## La-Rh-Pt compound La₂Rh₃Pt (space group R-3m)
MACE-MPA-0 (machine-learned potential) results
B_0: 134 GPa

## InGaAs2 (space group P4/nmm)
hybrid DFT (HSE06) results
atomic volume: 22.2 Å³/atom

## Ti₃Ir₂NiGa₂Al (space group Amm2)
DFT-PBEsol results
ΔH_f: -0.78 eV atom⁻¹

## gallium bismuth selenide GaBiSe₂ (space group C2/m)
DFT-PBEsol results
theoretical band gap: 0.00 eV

## scandium indium bismuth oxide ScInBiO₂ (space group I4mm), (001) biaxial strain, ε = +2.4%
MACE-MPA-0 (machine-learned potential) results
atomic volume: 19.0 Å³/atom

## Ca-La-Ni-Cu compound CaLaNiCu (space group Amm2)
MS-B86bl results
mean density of states in a window of roughly ±0.2 eV centred on E_F: 0.747 states/eV per atom
avg. Fermi velocity v_F: 3.431 10⁵ m/s

## palladium indium germanide Pd₅InGe (space group P4/mmm)
hybrid DFT (HSE06) results
remark: doubtful: it includes the strain energy of another functional's geometry
ΔH_f: -0.69 eV atom⁻¹

## titanium platinum arsenide Ti₆PtAs₂ (space group P-62m)
DFT (r2SCAN) results
mean density of states in a window of roughly ±0.2 eV centred on E_F: 0.715 states/eV per atom

## CuO (space group P42/mmc), +1.5% biaxial strain in the (100) plane
vdW-DF-cx results
atomic volume: 11.1 Å³/atom
experimental value: unstrained CuO (C2/c): volume = 10.11 Å³/atom (diffraction)

## Mg₄Cd₂TeSe₅ (space group P1), +2% [001] uniaxial strain
hybrid DFT (HSE06) results
theoretical band gap: 2.61 eV

## Ag2HgGeTe4 (space group I-4), -1.5% biaxial strain in the (001) plane
DFT-PBEsol results
atomic volume: 31.0 Å³/atom

## cubic inverse perovskite Ca₃GeO, at 8 GPa
SOGGA11 results
atomic volume: 19.9 Å³/atom
experimental value: Ca3GeO (Pm-3m) at ambient pressure: volume = 21.14 Å³/atom (diffraction)

## Cs2TlInTe2 (space group Pm), 1 + 1 superlattice
SevenNet-0 (machine-learned potential) results
remark: doubtful: it relaxed to a cell whose proportions differ from the given one's by over 8%
ΔH_f: -0.69 eV atom⁻¹

## CoNiGeSi3 (space group R3m)
DFT-PBEsol results
atomic volume: 13.2 Å³/atom

## Sr₂SiO₄ (space group I4/mmm)
DFT-PBEsol results
wavenumber of the lowest-lying optical phonon at the Brillouin zone centre (negative if imaginary): 145.4 cm-1
lattice thermal conductivity (κ_xx + κ_yy + κ_zz)/3 at room temperature: 11.90 W/m·K
κ_L (⊥ c, 300 K): 12.83 W/m·K
lattice thermal conductivity κ_L along c at room temperature: 10.02 W/m·K
Tr(κ_L)/3 at room temperature with zero isotopic mass variance: 11.95 W/m·K
mean electronic dielectric constant ε_∞: 3.851

## strontium hafnium oxide SrHfO₃ (space group Cmcm), (001) biaxial strain, ε = +1.5%
r²SCAN-L results
atomic volume: 13.7 Å³/atom

## Tl₃AsSe₃ (space group R3m), at 1 GPa
PET-MAD-S 1.6 (machine-learned potential) results
wavenumber of the lowest-lying optical phonon at the Brillouin zone centre (negative if imaginary): 26.52 cm-1

## barium gallium oxide Ba₃GaO₅ (space group I4/mcm)
LAK results
mean density of states in a window of roughly ±0.4 eV centred on E_F: 1.045 states/eV per atom

## K₃BO₃ (space group P6₃/m)
MACE-MPA-0+D3(BJ) (machine-learned potential) results
B_0: 20 GPa

## potassium silver chloride KAgCl₂ (space group C2/m)
DFT-PBEsol results
static ε_r: 3.5

## Au-Ag-Zn compound AuAg₂Zn (space group P4/mmm)
DFT (r2SCAN) results
wavenumber of the lowest-lying optical phonon at the Brillouin zone centre (negative if imaginary): 80.39 cm-1

## calcium indium oxide CaIn₂O₄ (space group Cmcm), (100) biaxial strain, ε = +1%
DFT (r2SCAN) results
energy relative to the unstrained structure: 2.568 meV per atom
direction-averaged in-plane stress σ_ip (positive for tension): 3.215 GPa

## 10H-ZnS (space group P63mc), -0.75% biaxial strain in the (11-20) plane
MACE-MPA-0 (machine-learned potential) results
energy relative to the unstrained structure: 0.873 meV per atom
direction-averaged in-plane stress σ_ip (positive for tension): -0.925 GPa

## Nb2Cr3Mo (space group R-3m), -1% biaxial strain in the (0001) plane
DFT (r2SCAN) results
atomic volume: 14.5 Å³/atom